Computed values

When LaIrSiN (space group P4/nmm) is calculated with HSEsol, the volume is 16 Å³/atom. When Fe₃GeAl₂ (space group P4/mmm, no. 123) is calculated with DFT (LDA), the volume is 11 Å³/atom. We ran DFT-PBEsol on ordered In₀.₅Al₀.₅N (space group I4̄2d, no. 122) and found that its volume is 13 Å³/atom. When Ru₃Ti₅ (space group P4/mmm, no. 123) is calculated with MACE-MPA-0 (machine-learned potential), the volume is 15 Å³/atom. We ran hybrid DFT (HSE06) on NaCsTeBr₄Cl₂ (space group C2, no. 5) and found that its volume is 41 Å³/atom. When W₃S₈O (space group Cmmm, no. 65) (P = 8 GPa) is calculated with GFN1-xTB (tight binding), the volume is 25 Å³/atom. We ran hybrid DFT (HSE06) on SrBr₂ (space group P4₂/mnm, no. 136) and found that its volume is 40 Å³/atom. Measurements on SrBr2 (P4/n) find a volume of 32.22 Å³/atom (diffraction). When B₂Al₂N₃As (space group Cmm2, no. 35) is calculated with MS1, the volume is 10 Å³/atom. We ran DFT (r2SCAN) on Zn₃CdSe₂Te₂ (space group R3m, no. 160) (uniaxial strain ε = +0.75% along [112̄0]) and found that its volume is 27 Å³/atom. We ran DFT (r2SCAN) on B2 AlPd and found that its volume is 14 Å³/atom. We ran BEEF-vdW on SiNbC2 (space group I41/amd) and found that its volume is 10 Å³/atom. We ran rigid-ion Morse (force field) on Ti₂Ba₃O₇ (space group Fmm2, no. 42) (P = 7.5 GPa) and found that its volume is 14 Å³/atom. We ran hybrid DFT (HSE06) on Pd3Ga2B (space group Pmm2) and found that its volume is 14 Å³/atom. We ran rVV10 on TiHf₄S₆Se₄ (space group P3m1, no. 156) (uniaxial strain ε = +1% along [11̄00]) and found that its volume is 23 Å³/atom. When TiZrHfSe₆ (space group P312, no. 149) (P = 1 GPa) is calculated with HSE06+D3(BJ), the volume is 22 Å³/atom. We ran vdW-DF-cx on NiMnTiHf (space group P4mm, no. 99) and found that its volume is 14 Å³/atom.